Within rSCAN, Na2CuF4 in P21/c is found to have a largest local magnetic moment (spin contribution) of 0.761 Bohr magnetons.
CrMn₂I₆ in C2/m, no. 12 ((001) in-plane biaxial strain of -0.5%) was studied in BEEF-vdW, where its largest local magnetic moment (spin contribution) equals 4.417 Bohr magnetons, its strain energy per atom equals 0.390 meV per atom and its average in-plane stress (tensile positive) equals -0.257 GPa.
As measured, NaUO3 (Pnma) has an ordered moment of 0.2 μB (for U, roughly, at a low temperature, by neutron diffraction, on a powder). Within TM, NaUO₃ in Pm3̄m, no. 221 is found to have a largest local magnetic moment (spin contribution) of 1.047 Bohr magnetons.
Sr₄CrFeO₆ in C2/m, no. 12 (uniaxial strain ε = -0.8% along [001]) was studied in PBEsol, where its largest local magnetic moment (spin contribution) equals 2.326 Bohr magnetons.
When La2NiO4 (P42/ncm) is measured, the ordered moment is 1.7 μB (for Ni, roughly). Within PBEsol, K2NiF4-type La₂NiO₄ is found to have a largest local magnetic moment (spin contribution) of 1.196 Bohr magnetons.
Within PBEsol+U, MnB₂GeO₆ in R3̄, no. 148 (moments aligned ferromagnetically) is found to have a largest local magnetic moment (spin contribution) of 4.660 Bohr magnetons.
When unstrained KNiF3 (perovskite, Pm-3m) is measured, the ordered moment is 2.2 μB (for Ni). perovskite KNiF3 in Pm-3m (+1.5% biaxial strain in the (001) plane) was studied in r2SCAN, where its largest local magnetic moment (spin contribution) equals 1.709 Bohr magnetons, its strain energy per atom equals 2.786 meV per atom and its average in-plane stress (tensile positive) equals 2.709 GPa.
VW₄S₆Se₄ in P3m1, no. 156 was studied in HISS, where its largest local magnetic moment (spin contribution) equals 1.745 Bohr magnetons.
Within HSE12, Cs2FeBrF6 in I4/mmm (+2.4% uniaxial strain along [110]) is found to have a largest local magnetic moment (spin contribution) of 4.363 Bohr magnetons.
Within PBEsol, Mn₅Co in Cmmm, no. 65 (remark: doubtful: a reported test of magnetic order or of stability may not show what is said of it) is found to have a largest local magnetic moment (spin contribution) of 0.000 Bohr magnetons.
Li₃CrH₆ in C2/m, no. 12 was studied in HSEsol, where its largest local magnetic moment (spin contribution) equals 2.961 Bohr magnetons.
Within TASK, CaCr2S4 in P2/m (spins up-up-down) is found to have a largest local magnetic moment (spin contribution) of 3.029 Bohr magnetons.
In the lab, CsMnBr3 (P63/mmc) shows an ordered moment of 3.3 μB (for Mn, neutron diffraction). CsMnBr3 in P63/mmc was studied in PBEsol (remark: not the ground state), where its largest local magnetic moment (spin contribution) equals 4.370 Bohr magnetons, its E_MAE (easy axis > 0) equals -0.027 meV per atom, its MAE per unit volume (positive for easy-axis anisotropy) equals -0.139 MJ/m³ and its orbital magnetic moment of the most magnetic element equals 0.012 Bohr magnetons.
BaLaNiSbO6 in Cm (at 8 GPa) was studied in mBJ, where its largest local magnetic moment (spin contribution) equals 1.786 Bohr magnetons.
Within LDA+U, NiCO₅ in P1, no. 1 (magnetic configuration: parallel) is found to have a largest local magnetic moment (spin contribution) of 1.457 Bohr magnetons.
Within r2SCAN, Zr₂Ti₂CrN₅ in Cm, no. 8 (120° spiral spin structure) is found to have a largest local magnetic moment (spin contribution) of 2.310 Bohr magnetons and a magnetic energy difference ΔE vs. the FM-start calculation of 86.55 meV per Cr atom.
Within optB86b-vdW+U, Mn₂HfTeO₈ in Cmmm, no. 65 (antiferromagnetic order between adjacent (001) planes) is found to have a largest local magnetic moment (spin contribution) of 3.821 Bohr magnetons.
Within r2SCAN, AlCuF₆ in R3̄, no. 148 is found to have a largest local magnetic moment (spin contribution) of 1.205 Bohr magnetons.
Mo₃InO₉ in P6mm, no. 183 (uniaxial strain ε = +2.4% along [0001]) was studied in HSE06, where its largest local magnetic moment (spin contribution) equals 0.357 Bohr magnetons.
Within WC, Sr2CrTaO6 in P4/mbm (spins ferromagnetic) is found to have a largest local magnetic moment (spin contribution) of 2.544 Bohr magnetons.
CaPuO₄ in R3̄m, no. 166 was studied in HSE06, where its largest local magnetic moment (spin contribution) equals 2.369 Bohr magnetons.
SrRuCoO₆ in P312, no. 149 was studied in r2SCAN, where its largest local magnetic moment (spin contribution) equals 1.088 Bohr magnetons.
Within r2SCAN+rVV10, MnGe₂SeTe₂ in I4/mmm, no. 139 (remark: not the ground state) is found to have a largest local magnetic moment (spin contribution) of 4.633 Bohr magnetons.
In experiments on CrB2 (hexagonal C32 (AlB2-type), P6/mmm), the ordered moment is 0.5 μB (single crystal, for Cr, neutron scattering). Within MGGAC, CrB2 in Cmmm (spins up-down-up-down) is found to have a largest local magnetic moment (spin contribution) of 2.078 Bohr magnetons.
NaLiMnS₂ in Cm, no. 8 was studied in LDA, where its largest local magnetic moment (spin contribution) equals 3.913 Bohr magnetons.
MgMn₂Hg₂Te₅ in Cm, no. 8 (moments aligned ferromagnetically) was studied in r2SCAN, where its largest local magnetic moment (spin contribution) equals 4.416 Bohr magnetons.
CrSb₃Se₆S₂ in C2/m, no. 12 was studied in HSE06, where its largest local magnetic moment (spin contribution) equals 2.973 Bohr magnetons.
NaTbO₂ in I4₁/amd, no. 141 was studied in PBEsol, where its largest local magnetic moment (spin contribution) equals 5.800 Bohr magnetons.
RbCr₅S₈ in C2/m, no. 12 ((001) in-plane biaxial strain of +1.5%) was studied in r2SCAN, where its largest local magnetic moment (spin contribution) equals 3.088 Bohr magnetons, its strain energy per atom equals 3.689 meV per atom and its average in-plane stress (tensile positive) equals 2.097 GPa.
Within HSE06, SrCuMg2F8 in Cmmm is found to have a largest local magnetic moment (spin contribution) of 0.849 Bohr magnetons.
CsCrSO₆ in P312, no. 149 (120° spiral spin structure) was studied in PBEsol+U, where its largest local magnetic moment (spin contribution) equals 1.133 Bohr magnetons and its magnetic energy difference ΔE vs. the FM-start calculation equals -4.004 meV per Cr atom.
Mn₄SnSb₃ in P6̄m2, no. 187 (++− spin pattern) was studied in r2SCAN, where its largest local magnetic moment (spin contribution) equals 3.914 Bohr magnetons.